Computed values

orthorhombic CoPt3 (space group Cmmm, no. 65) | r2SCAN | net magnetic moment μ: 0.7 μB/atom [measured: Co0.25Pt0.75 (Pm-3m): saturation moment per atom = 0.7 μB]